SmHP4O12 (P-1): calculated and measured properties

Volume. Calculations give 12.88 Å³/atom with r2SCAN meta-GGA. Experiment gives 12.72 Å³/atom (diffraction).